Calculated properties

Measurements on RuP2 (Pnnm) find a density of 6.26 g/cm³ (loellingite, 298 K) and a = 5.117, b = 5.891, c = 2.871 Å (diffraction, on the paper's own axes). With GGA-PBE, we obtain for marcasite-type RuP2 (Pnnm) a theoretical density of 6.139 g/cc, a mean nearest-neighbour distance of 2.286 Å, an a-axis lattice constant of 5.140 Å, a lattice parameter b of 5.920 Å, a lattice parameter c of 2.899 Å and an avg. NN distance at the P site (4 neighbors) of 2.344 Å.
With PET-OMat-S+D3(BJ) (machine-learned potential), we obtain for ScInN2 (scandium indium nitride) (P4/mmm) (-1.5% strain applied along the [001] axis) a volume of 11.9 Å³/atom.
Calculations on CsLaTe2 (cesium lanthanum telluride) (R-3m) with DFT-LDA yield an orientationally averaged effective hole mass (harmonic average) of 0.389 mₑ, an isotropic shear modulus μ (Hill approximation) of 16.92 GPa, a Hill-averaged Young's modulus of 42.93 GPa, an elastic stiffness constant C11 of 53.13 GPa and an elastic stiffness constant C12 of 15.99 GPa.
With GGA-PBE, we obtain for In3GaS6 (indium gallium sulfide) (R3) (-0.75% strain applied along the [11-20] axis) (remark: doubtful: the gap is so narrow that the bands may be inverted) an electron effective mass of 0.06 mₑ.
With r²SCAN+D3(BJ), we obtain for Ba2PbBi2 (Cmc21) (remark: doubtful: it includes the strain energy of another functional's geometry) a formation enthalpy of -0.86 eV/atom.
Calculations on intermetallic Ag3Cu3Sn2 (Pmm2) (biaxially strained by -2% in the (001) plane) with GGA-PBEsol (remark: doubtful) yield an energy difference ΔE with respect to the unstrained lattice of 5.265 meV per atom.
With EAM (force field), we obtain for intermetallic PtAgCuAl (F-43m) an elastic stiffness constant C11 of 29.54 GPa, an elastic stiffness constant C12 of 91.18 GPa and an elastic stiffness constant C44 of 41.35 GPa.
With MEAM (force field), we obtain for wurtzite AlN (P63mc) (-0.5% uniaxial strain along [0001]) an energy difference ΔE with respect to the unstrained lattice of 0.198 meV per atom and an applied uniaxial stress (σ > 0 for tension) of -1.196 GPa.
With GGA-PBEsol, we obtain for GaAl5N3P3 (Cm) a formation enthalpy of -0.68 eV/atom.
With PBE+D3(BJ), we obtain for WMoSe3Te (P3m1) (biaxially strained by -1% in the (0001) plane) a relative change in the (0001) interplanar spacing of 0.406 %.
With vdW-DF-cx, we obtain for SnGeSeTe (R3m) a volume of 26.8 Å³/atom.
Calculations on Cr2PBi (P-6m2) with DFT-LDA (remark: doubtful: it includes the strain energy of another functional's geometry) yield a formation enthalpy of 0.16 eV/atom.
With GGA-PBE, we obtain for ThCr2Si2-type BaNi2As2 (+2% strain applied along the [001] axis) a mean transverse strain ε_trans of -0.719 %.
Calculations on bcc Mo with WC yield a DOS near EF (about ±0.2 eV) of 0.615 states/eV per atom and an average band velocity magnitude at EF of 8.076 10⁵ m/s.
With PET-OMat-S (machine-learned potential), we obtain for VFeBi (F-43m) a volume of 17.4 Å³/atom.
With SevenNet-l3i5+D3(BJ) (machine-learned potential), we obtain for Pb2AlTaO6 (lead aluminum tantalum oxide) (P4/mmm) an elastic stiffness constant C44 of 98.90 GPa, a Hill-averaged Poisson ratio of 0.265, a vL (polycrystal) of 5.686 km s⁻¹, a S-wave velocity of the polycrystalline material of 3.213 km s⁻¹ and a θD from elastic constants of 460.3 K.
Measurements on LaPt3 (Pm-3m) find a volume of 16.91 Å³/atom (diffraction). Calculations on intermetallic LaPt3 (Pm-3m) with GGA-PBEsol yield a volume of 18.1 Å³/atom.
With GGA-PBE, we obtain for TaVCSi (R3m) (+2.25% biaxial strain in the (0001) plane, other dimensions held) (remark: doubtful) an energy difference ΔE with respect to the unstrained lattice of 14.87 meV per atom.
With DFT-LDA, we obtain for orthorhombic MgSiN2 (Pna21) a volume of 10.5 Å³/atom.
With GGA-PBE, we obtain for TiMoN2 (titanium molybdenum nitride) (P-6m2) (biaxially strained by +0.8% in the (0001) plane) a relative change in the (0001) interplanar spacing of -0.298 %.
With GGA-PBEsol, we obtain for a freestanding sheet of Ge3S2Se4 (remark: doubtful) a work function Φ of 5.53 eV.
Calculations on Mg3CdS3Se (Amm2) with PET-MAD-S 1.6 (machine-learned potential) yield a volume of 24.2 Å³/atom.
With HSEsol, we obtain for ScIn2GaO6 (scandium indium gallium oxide) (R3) a calculated minimum direct band gap of 4.087 eV.
Calculations on SnSiO4 (Cmmm) (biaxially strained by +2% in the (001) plane) with CHGNet 0.3.0 (machine-learned potential) yield a lowest q = 0 optical phonon frequency ν_opt (minus sign if imaginary) of 134.4 cm⁻¹.
Calculations on Sn2HfTiO6 (tin hafnium titanium oxide) (Amm2) with HSE03 yield a calculated minimum direct band gap of 2.763 eV.
In experiments on In (I4/mmm), the Young's modulus is 11 GPa (293 K). In experiments on In (tetragonal, I4/mmm), the shear modulus is 3.8 GPa. With GGA-PBE, we obtain for fcc In a DOS near EF (about ±0.2 eV) of 0.470 states/eV per atom, an average band velocity magnitude at EF of 14.01 10⁵ m/s, an isotropic shear modulus μ (Hill approximation) of 2.79 GPa, a Hill-averaged Young's modulus of 8.15 GPa, an elastic stiffness constant C11 of 35.52 GPa and an elastic stiffness constant C12 of 34.95 GPa.
As measured, unstrained MnSi (P213) has a saturation moment per atom of 0.2 μB (below Curie temperature). Calculations on B20 MnSi (uniaxial strain ∥ [111]: +1.6%, transverse dimensions constant) with DFT-LDA yield a net spin moment of 0.49 μ_B/atom.
Calculations on MgV2F10 (magnesium vanadium fluoride) (C2/m) with r2SCAN meta-GGA yield a maximum local spin moment of 0.960 μB.
Calculations on intermetallic Li6Sn5Al (P3m1) with GGA-PBE yield a formation enthalpy of -0.24 eV/atom.
In experiments on unstrained BN (cubic), the static permittivity is 7.1 (polycrystal, 298 K, hot-pressed compact of crystallites, infrared reflectivity oscillator analysis). Calculations on w-BN (+1.6% equibiaxial strain in (10-10), other strain components zero) with r²SCAN+D3(BJ)-ATM yield a static k value of 7.0.
With GGA-PBE, we obtain for W3VS4Se4 (P-6m2) a calculated band gap of 0.00 eV.
In experiments on SnSe2 (phase not stated), the band gap is 1.0 eV (single crystal, indirect). With HSEsol, we obtain for 4H-SnSe2 (P63mc) a calculated band gap of 0.72 eV.